Computed values

Te2PtS6 (space group C2/m), -0.75% uniaxial strain along [010] | r2SCAN+D3(BJ) | calculated band gap: 0.7 eV
VHfO4 (space group C2/m), biaxially strained by +1.6% in the (001) plane | r²SCAN | largest spin moment on one atom: 1.017 μB | energy relative to the unstrained cell: 6.023 meV/atom | mean in-plane stress, positive in tension: 4.871 GPa
MgGeSbAs (space group Ama2), C2 order with 58% unlike pairs | PBEsol | formation energy: -0.1 eV/atom
Ni7Hf (space group P-6m2) | PBEsol | volume: 11 Å³/atom
Ga4Al2AsSb5 (space group C2), -1% biaxial strain in the (001) plane | HSE06 | longest distance from Sb to its first shell of neighbours: 2.665 Å | strain normal to the (001) plane: 0.724 %
Mo2ZnMgP4 (space group P-3m1) | r²SCAN | volume: 16 Å³/atom
Sr4Hf3O10 (space group I4/mmm) | rSCAN | mean electron effective mass: 0.51 m_e
Pd3LaGe (space group Imma) | PBEsol | bulk modulus: 98 GPa
In4PdNi2 (space group R-3m) | r²SCAN | volume: 19 Å³/atom
Ga2Y2Se (space group R-3m), biaxially strained by +3% in the (0001) plane | PBEsol | volume: 22 Å³/atom
C34H44 (space group P-1), at 3 GPa | LDA (remark: doubtful) | hole mass (harmonic mean over directions): 3.963 m_e
InTlCl6 (space group C2), biaxially strained by -2.4% in the (001) plane | HSE06+D3 | calculated smallest direct gap: 3.939 eV | energy relative to the unstrained cell: 5.620 meV/atom | mean in-plane stress, positive in tension: -1.335 GPa
Sn2CoLi4S7 (space group C2) | PBEsol | volume: 21 Å³/atom
AgIrS4 (space group P2/m) | PET-MAD-S 1.6 (machine-learned potential) | formation energy: -0.3 eV/atom
Pd3V (space group P63/mmc), biaxially strained by +0.75% in the (0001) plane | r²SCAN | density of states within about 0.2 eV of the Fermi level: 0.743 states/eV per atom | spin polarisation near the Fermi level: 57.92 % | largest spin moment on one atom: 1.534 μB
hexagonal TaB2, fixed MoB2 cell | rev-vdW-DF2 | density of states within about 0.2 eV of the Fermi level: 0.332 states/eV per atom | mean Fermi velocity: 8.840 10⁵ m/s | shear modulus (Hill average): 204.0 GPa | Young's modulus (Hill average): 510.4 GPa | elastic constant C11: 672.6 GPa | elastic constant C12: 155.9 GPa; vs lab value: unstrained TaB2 (P6/mmm): shear modulus 228 GPa (powder), Young's modulus 550 GPa
β-Al2TiO5 (space group Cmcm), -1% uniaxial strain along [001] | r²SCAN | volume: 10 Å³/atom
ZnAgCr4Se8 (space group F-43m) | r²SCAN | lattice constant a: 10.61 Å | density: 5.636 g/cm³ | mean distance to the nearest neighbour: 2.498 Å
HgGeBi2 (space group I-42d), uniaxially strained by +0.8% along [110] | mBEEF | density of states within about 0.2 eV of the Fermi level: 0.177 states/eV per atom
Rh3Li2NaS6 (space group R-3) | PBEsol | mean electron effective mass: 0.38 m_e
Pd2Ni3GeSi3 (space group Amm2), +2.4% shear strain between [010] and [100] | r²SCAN | energy relative to the unstrained cell: 1.393 meV/atom | shear stress: 1.398 GPa
Nb2PtSe6 (space group C2/m) | r2SCAN+D3(BJ) | shortest distance from Nb to its first shell of neighbours: 2.602 Å | longest distance from Nb to its first shell of neighbours: 2.741 Å
TlSe-type InGaTe2 (space group I4/mcm) | MACE-MPA-0 (machine-learned potential) | formation energy: -0.3 eV/atom
Cs3TaO4 (space group I-42m) | MACE-MPA-0 (machine-learned potential) | volume: 28 Å³/atom
Al5Sb3Te3 (space group Pmm2) | PET-OMat-S+D3(BJ) (machine-learned potential) | formation energy: -0.2 eV/atom
Cs2LiFeC6N6 (space group Fm-3m) | r²SCAN | net magnetic moment: 0.1 μB/atom
Cu3NiPd (space group C2/c), fixed PdAuCu3 cell | PBEsol | density of states within about 0.2 eV of the Fermi level: 0.772 states/eV per atom
Ga2Au2HfMg2 (space group R-3m) | LAK | density of states within about 0.2 eV of the Fermi level: 0.343 states/eV per atom
Au2Mo (space group Immm) | r²SCAN | formation energy: 0.4 eV/atom
Zn3Be2S4Te (space group R3m) | r²SCAN | hole mass (harmonic mean over directions): 0.368 m_e | median energy of the optical transitions: 6.688 eV
fluorite-type In2Au, biaxially strained by +1.5% in the (110) plane | TM | volume: 23 Å³/atom; vs lab value: unstrained In2Au (Fm-3m): volume 22.91 Å³/atom (diffraction)
CaAuZn (space group Pnma) | PBEsol | volume: 21 Å³/atom